compound	symmetry	case	method	result	experimental value
tetragonal IrPt	I4_1/amd, tetragonal	-	r²SCAN	a 3.887 angstrom; lattice parameter c 7.790 angstrom; density 21.86 g/cm3; mean NN distance 2.748 angstrom; min. internuclear distance 2.748 angstrom	-
HfZrTa2Ge2	I4mm	V substituting for Ta, 1 in 10	r²SCAN	a 3.846 angstrom; lattice parameter c 14.79 angstrom; ⟨d⟩ from the doped site to its 8 NNs 2.686 angstrom; change in average atomic volume -1.022 %	-
BaMgAu2Zn	C2	-	r²SCAN	a 6.271 angstrom; unit-cell edge length b 18.66 angstrom; lattice parameter c 6.882 angstrom; density 8.617 g/cm3; mean NN distance 2.833 angstrom; conventional-cell β 116.9 degrees	-
monoclinic MgSc3Ni8	Cm, monoclinic	Pd_Ni defect (site 1 of 4), substitution level 1/24	r²SCAN	a 8.359 angstrom; unit-cell edge length b 4.826 angstrom; lattice parameter c 8.431 angstrom; ⟨d⟩ from the doped site to its 6 NNs 2.506 angstrom; change in average atomic volume 1.239 %	-
tetragonal WMoRhAl5	P4/mmm, tetragonal	Si_Al defect (next to 6 Al, 2 Mo, 2 Rh and 2 W), substitution level 1/20	r²SCAN	a 3.821 angstrom; lattice parameter c 8.089 angstrom; ⟨d⟩ from the doped site to its 12 NNs 2.752 angstrom; change in average atomic volume -0.295 %	-
Cu3Au-type Ni3In	-	Sb_In defect, substitution level 1/8	PBEsol	a 3.681 angstrom; ⟨d⟩ from the doped site to its 12 NNs 2.588 angstrom; change in average atomic volume -0.165 %	-
IrSn	P-3m1	Er substituting for Ir, 1 in 18	PBEsol	a 3.984 angstrom; lattice parameter c 5.680 angstrom; ⟨d⟩ from the doped site to its 8 NNs 2.932 angstrom; change in average atomic volume 1.674 %	-
rhombohedral Mg2RhAl3	R-3m, rhombohedral	-	r²SCAN	a 5.273 angstrom; lattice parameter c 12.45 angstrom	-
triclinic Zr2Ti2Se5Te3	P1, triclinic	-	rVV10	a 6.555 angstrom; unit-cell edge length b 7.440 angstrom; lattice parameter c 7.440 angstrom	-
orthorhombic AuAg2	Immm, orthorhombic	Cd_Au defect, substitution level 1/9	r²SCAN	a 2.876 angstrom; unit-cell edge length b 4.180 angstrom; lattice parameter c 8.702 angstrom; ⟨d⟩ from the doped site to its 12 NNs 2.917 angstrom; change in average atomic volume 0.621 %	-
monoclinic Ga6PAs3Sb2	C2, monoclinic	-	r²SCAN	a 5.786 angstrom; unit-cell edge length b 17.35 angstrom; lattice parameter c 5.785 angstrom	-
ordered SnS0.25Se1.75	-	Sb_Se defect (site 7 of 7) in a sheet, substitution level 1/21	r²SCAN	a 3.795 angstrom; unit-cell edge length b 13.29 angstrom; height difference Δz between the highest and lowest atoms 3.584 angstrom; ⟨d⟩ from the doped site to its 3 NNs 2.924 angstrom; per-atom area change ΔA/A0 0.034 %	-
MgGa2SnN4	I-42m	-	r²SCAN	a 4.647 angstrom; lattice parameter c 9.337 angstrom	-
hexagonal Ca2NI	P6_3/mmc, hexagonal	Sr_Ca defect, substitution level 1/16	r²SCAN	a 3.818 angstrom; lattice parameter c 14.60 angstrom; ⟨d⟩ from the doped site to its 3 NNs 2.611 angstrom; change in average atomic volume 1.281 %	-
tetragonal BaCu2O2	I4_1/amd, tetragonal	-	HSE06	a 5.753 angstrom; lattice parameter c 10.05 angstrom	a = 5.722, c = 10.064 Å (diffraction)
monoclinic In2GaAl5N8	Cm, monoclinic	Y_In defect (site 1 of 2), substitution level 1/4	r²SCAN	a 11.88 angstrom; unit-cell edge length b 3.216 angstrom; lattice parameter c 11.29 angstrom; ⟨d⟩ from the doped site to its 4 NNs 2.182 angstrom; change in average atomic volume 1.097 %	-
PbSnSeTe	P2/m	-	r²SCAN	a 7.705 angstrom; unit-cell edge length b 4.446 angstrom; lattice parameter c 7.715 angstrom; density 7.098 g/cm3; mean NN distance 3.129 angstrom; average distance between Sn and its 6 nearest neighbours 3.113 angstrom	-
monoclinic H6NC2OCl	P2_1/m, monoclinic	As_C defect (next to 3 H), substitution level 1/8	HSE06+D3	a 5.900 angstrom; unit-cell edge length b 6.369 angstrom; lattice parameter c 6.350 angstrom; ⟨d⟩ from the doped site to its 3 NNs 1.510 angstrom; change in average atomic volume 5.235 %	-
cubic AgCuAl6	Fm-3m, cubic	Pt_Cu defect, substitution level 1/4	r²SCAN	a 7.936 angstrom; ⟨d⟩ from the doped site to its 12 NNs 2.811 angstrom; change in average atomic volume -0.007 %	-
monoclinic Y2ScNiZn2	P2/m, monoclinic	-	r²SCAN	a 4.922 angstrom; unit-cell edge length b 3.448 angstrom; lattice parameter c 7.523 angstrom; density 5.675 g/cm3; mean NN distance 2.863 angstrom; average distance between Sc and its 14 nearest neighbours 3.131 angstrom	-
trigonal La3Bi2Te	P-3m1, trigonal	-	r²SCAN	a 4.676 angstrom; lattice parameter c 11.43 angstrom; density 7.385 g/cm3; mean NN distance 3.292 angstrom; min. internuclear distance 3.281 angstrom	-
tetragonal ScAg2Zn	P4mm, tetragonal	-	r²SCAN	a 3.324 angstrom; lattice parameter c 6.425 angstrom	-
Chevrel-phase Mo3Te4	-	-	r²SCAN	a 10.40 angstrom; lattice parameter c 11.90 angstrom	a = 10.2, c = 11.65 Å
triclinic InGaB2As4	P1, triclinic	-	r²SCAN	a 3.717 angstrom; unit-cell edge length b 6.451 angstrom; lattice parameter c 6.687 angstrom	-